DFT results

potassium niobate (KNbO3) (space group Pm-3m), +1% equibiaxial strain in (001) by HSE06@PBE -> theoretical smallest direct gap 4.012 eV
copper gallium sulfide (CuGaS2) (space group R3m) by revPBE+D3(BJ) -> theoretical smallest direct gap 0.552 eV [experiment: CuGaS2 (chalcopyrite, I-42d): band gap = 2.5 eV (298 K)]
YTaO4 (space group C2/m) by PBE -> theoretical smallest direct gap 4.416 eV [experiment: YTaO4 (C2/c): band gap = 5.0 eV (transmittance)]
C2SiTi (space group R3m) by PBE0 -> theoretical smallest direct gap 2.949 eV
MoS4Te4W3 (space group P3m1), -1% equibiaxial strain in (0001) by rev-vdW-DF2 (remark: doubtful: the gap is so narrow that the bands may be crossed or inverted) -> theoretical smallest direct gap 0.270 eV
MgScLuO4 (space group I4mm) by HSE06 -> theoretical smallest direct gap 4.796 eV
YInN2 (space group Cm) by PBE -> theoretical smallest direct gap 1.388 eV
AlO6Pb2Ta (space group Pmm2) by HSE06@PBE -> theoretical smallest direct gap 3.025 eV
ZnS (space group P63/mmc) by PBE0 -> theoretical smallest direct gap 3.813 eV [experiment: ZnS (zincblende, F-43m): band gap = 3.54 eV (300 K, direct)]
Mg3O4Zn (space group Cmmm), uniaxially strained by -1.6% along [010] by HSE06@PBE -> theoretical smallest direct gap 5.082 eV
KF (space group Fm-3m), at 8 GPa by MS2 -> theoretical smallest direct gap 7.554 eV [experiment: KF (NaCl structure, Fm-3m) at ambient pressure: band gap = 11.0 eV (approximate value)]
AlB3N4 (space group C2/m), at 4 GPa by r2SCAN+rVV10 -> theoretical smallest direct gap 2.679 eV
ZnSiO3 (space group C2/m), -2.4% biaxial strain in the (010) plane by HSE06@PBE -> theoretical smallest direct gap 4.890 eV
marcasite-type RuAs2 (space group Pnnm) by HSE06 -> theoretical smallest direct gap 1.420 eV
InAl2AsSb2 (space group Cm) by PBE -> theoretical smallest direct gap 0.351 eV
TlInSe2 (space group I4/mcm) by PBE -> theoretical smallest direct gap 0.744 eV [experiment: smallest direct gap = 1.36 eV (TlSe type, single crystal, forbidden direct transition fit, optical absorption)]
Cu2InGaO4 (space group C2/m), -2% uniaxial strain along [001] by r2SCAN -> theoretical smallest direct gap 1.014 eV
AgAuS (space group Cmcm), -0.75% equibiaxial strain in (001) by PBE0@PBE -> theoretical smallest direct gap 1.823 eV
Ba2O9Sn3Sr (space group P-3m1) by PBEsol0 -> theoretical smallest direct gap 3.038 eV
MoSe4W, two-dimensional crystal, uniaxial strain ε_xx = +0.75%, x ∥ shortest lattice vector by HSE06 (remark: doubtful: the k-points may have missed a band edge, or a crossing of bands) -> theoretical smallest direct gap 2.102 eV
C6GeSi5 (space group P3m1), constrained to the SnSi5C6 lattice by HSE06 -> theoretical smallest direct gap 4.122 eV
zinc germanium nitride (ZnGeN2) (space group P2_1/c), uniaxially strained by +2% along [100] by HSE06@PBE -> theoretical smallest direct gap 2.722 eV [experiment: unstrained ZnGeN2 (beta-NaFeO2-type orthorhombic, Pna21): band gap = 3.4 eV (powder, UV-vis diffuse reflectance)]
Mo3Se3Te5W (space group P3m1), [1-100], [0001] shear strain component = +1.12% by rev-vdW-DF2 -> theoretical smallest direct gap 0.575 eV
CuLi2NaSe4Ti (space group P-42m) by GLLB-SC -> theoretical smallest direct gap 3.096 eV